Simulation summary

Ti5B4C3 (space group Cmmm) by r2SCAN meta-GGA => formation energy per atom -0.86 eV per atom
Sc$_{3}$Zn$_{3}$O (space group Fd-3m) by r2SCAN meta-GGA => r2SCAN electron-phonon resistivity at 300 K in the lowest-resistivity direction, including any SOC correction 109.41 μΩ cm
AsCl$_{2}$F (space group Pnma) by HSE06+D3 => ω$_{max}$(Γ) in HSE06 without LO-TO splitting 662 cm-1, fraction of the total IR intensity in the strongest line (HSE06) 38 %, HSE06 integrated intensity of the strongest infrared band 250 km/mol per formula unit, summed intensity of all IR-active modes per unit volume with the HSE06 hybrid functional 6.71 km/mol per Å³, HSE06 frequency of the most intense IR mode 353 cm-1
IrAsS (space group R3m), temperature: 300 by r²SCAN+D4 => LTC in the direction of easiest heat flow at 300 K from the phonon Boltzmann equation at the r2SCAN level 62.05 W m⁻¹ K⁻¹, Tr(κ$_{L}$)/3 of the isotopically pure material at 300 K (BTE, r2SCAN functional) 53.74 W m⁻¹ K⁻¹, four-phonon scattering fraction for heat-carrying modes at 300 K from the Boltzmann transport equation with r2SCAN 2.9 %, κ-weighted median phonon MFP (r2SCAN, BTE, 300 K) 211.7 nm, κ$_{ph}$,a (300 K, r2SCAN BTE) 62.05 W m⁻¹ K⁻¹, phonon thermal conductivity along b at 300 K from r²SCAN Boltzmann transport calculations 62.05 W m⁻¹ K⁻¹
MgW$_{6}$O$_{12}$ (space group R-3), temperature: 300 by Boltzmann equation in PET-MAD, on a structure that the potential relaxed and DFT didn't => relative coherence contribution to the lattice thermal conductivity at 300 K (BTE, machine-learned potential) 2.63 %, MLIP-BTE ratio of four-phonon to total scattering for heat-conducting modes at T = 300 K 1.9 %, mean free path above which phonons carry half of the heat at 300 K (Boltzmann transport, machine-learned potential) 153.6 nm, BTE-calculated a-axis lattice thermal conductivity κ$_{L}$ at T = 300 K using a machine learning potential (MLP) 15.79 W m⁻¹ K⁻¹, b-axis lattice thermal conductivity at 300 K (machine-learned interatomic potential, phonon BTE) 15.79 W m⁻¹ K⁻¹, κ$_{L}$ along c at 300 K (MLIP-BTE) 14.94 W m⁻¹ K⁻¹
NiPtS$_{2}$ (110) surface (space group Pmna), nonmagnetic calculation by r2SCAN meta-GGA => specific surface energy 0.97 J/m^2
BiSbSe4 (space group Cm), temperature: 600, bands: hse06, carriers: electrons, doping: 19 by phonons at Γ and the response to a field (r²SCAN+rVV10) => total (electronic + ionic) dielectric constant passed to AMSET 86.9, polar phonon effective energy ħω_eff 16 meV
BeZnP4 (space group P41) by r²SCANh => low-frequency dielectric constant 8.9
Ho3AsSeS (space group P63mc) by r²SCAN+rVV10 => spectral bandwidth of optical hyperbolicity 0.00 eV, chroma √(a*² + b*²) 36, lightness L* 62, CIELAB a* 27, colour coordinate b* 24, lowest plasma energy E$_{p}$ over electric-field directions 2.76 eV
Y$_{4}$Ni$_{3}$ZrO$_{14}$ (space group R-3m), temperature: 300, grain: 50 by Boltzmann equation in PET-MAD, on a structure that the potential relaxed and DFT didn't => relative coherence contribution to the lattice thermal conductivity at 300 K (BTE, machine-learned potential) 15.54 %, MLIP-BTE ratio of four-phonon to total scattering for heat-conducting modes at T = 300 K 9.5 %, mean free path above which phonons carry half of the heat at 300 K (Boltzmann transport, machine-learned potential) 22.5 nm, BTE-calculated a-axis lattice thermal conductivity κ$_{L}$ at T = 300 K using a machine learning potential (MLP) 3.56 W m⁻¹ K⁻¹, b-axis lattice thermal conductivity at 300 K (machine-learned interatomic potential, phonon BTE) 3.56 W m⁻¹ K⁻¹, κ$_{L}$ along c at 300 K (MLIP-BTE) 3.89 W m⁻¹ K⁻¹
Ta$_{4}$W$_{3}$ (space group P6/mmm), spin-orbit: if heavy by Eliashberg theory (on r²SCAN's linear response, with PBEsol's spin-orbit correction) => superconducting critical temperature T$_{c}$ from the isotropic Eliashberg equations 3.1 K, anisotropic Eliashberg T$_{c}$ (r2SCAN, with any spin-orbit correction) 3.4 K, dimensionless e-ph coupling constant 0.64, α²F-weighted log-average phonon energy from r2SCAN, including any correction for SOC 14.3 meV, r2SCAN electronic specific heat coefficient γ, including any spin-orbit correction 26.39 mJ/(mol K²), clean-limit London penetration depth (r2SCAN, with any spin-orbit correction) 60 nm
LuZnAlC$_{2}$ (space group P3m1) by HSE06 hybrid DFT => formation energy per atom -0.20 eV per atom
Sr$_{5}$CaAs$_{4}$ (space group Fdd2) by r²SCAN+rVV10 => mass per unit volume 4.15 g/cc, cohesive energy of the solid 3.75 eV per atom
CuVMoO$_{6}$ (space group C2) by HSE06 hybrid DFT => computed energy gap 0.42 eV
HgZnSe$_{2}$ (space group I-42d) by HSE06+D3 => computed energy gap 1.07 eV
Be$_{10}$O$_{7}$N$_{2}$ (space group P3m1), temperature: 300, grain: 20 by DFT (PBEsol) => lattice thermal conductivity along the most conductive direction at 300 K from the Boltzmann transport equation with PBEsol 165.21 W m⁻¹ K⁻¹, directionally averaged isotopically pure lattice thermal conductivity κ$_{lat}$ at 300 K from the Boltzmann transport equation with the PBEsol functional 135.38 W m⁻¹ K⁻¹, four-phonon scattering fraction for heat-carrying phonons at 300 K (BTE, PBEsol) 4.2 %, PBEsol BTE phonon MFP at 50% thermal conductivity accumulation at 300 K 56.2 nm, κ$_{L}$ along a at 300 K (PBEsol, phonon BTE) 165.21 W m⁻¹ K⁻¹, lattice thermal conductivity along the b axis at 300 K from the Boltzmann transport equation with PBEsol 165.21 W m⁻¹ K⁻¹
V7CrFe8Sb8 (space group F-43m) by r2SCAN meta-GGA => formation energy per atom -0.09 eV per atom
ZnGa$_{2}$GeN$_{4}$ (space group Pmc2$_{1}$) by r2SCAN meta-GGA => formation energy per atom -0.47 eV per atom
Ti$_{2}$GaN (space group P6$_{3}$/mmc), element: Ga by a learned potential, harmonic, on a structure that the potential relaxed and DFT didn't => lowest zone-center optical phonon frequency (MLIP, imaginary shown as negative) 98 cm-1, highest Γ-point phonon frequency without LO-TO splitting (machine-learning potential) 617 cm-1, lowest phonon frequency at cell-doubling wavevectors from a machine-learning potential (negative if imaginary) 58 cm-1, MLIP minimum phonon frequency ω$_{min}$ (negative if imaginary, otherwise 0) 0 cm-1, maximum phonon frequency (machine-learning potential) 628 cm-1, MLIP-predicted mean phonon wavenumber 322 cm-1
VMn2Co3Ge2P (space group Amm2) by phonons alone in PBEsol, with the spins held in order, at 300 K => electron-phonon resistivity ρ$_{e}$-ph at T = 300 K 104.54 μΩ cm, electron MFP for e-ph scattering ℓ$_{e}$-ph(300 K) 2.8 nm
xenotime YPO4 (space group I41/amd) by an optimally tuned hybrid with spin-orbit coupling => computed energy gap 9.47 eV [lab value: optical gap = 8.55 eV (powder, 7 K, exciton peak in VUV luminescence excitation spectrum)]
Tl$_{2}$BaTe$_{2}$ (space group R-3m) by rev-vdW-DF2 => formation energy per atom -0.89 eV per atom
Li$_{5}$CaLaTe$_{2}$ (space group P4/nmm) by r2SCAN meta-GGA (remark: the magnetic order is undecided) => magnetic moment per atom 0.03 μB per atom
Ba$_{2}$Y$_{3}$Te$_{4}$F$_{2}$ (space group P-3m1) by r²SCAN+rVV10 => formation energy per atom -2.35 eV per atom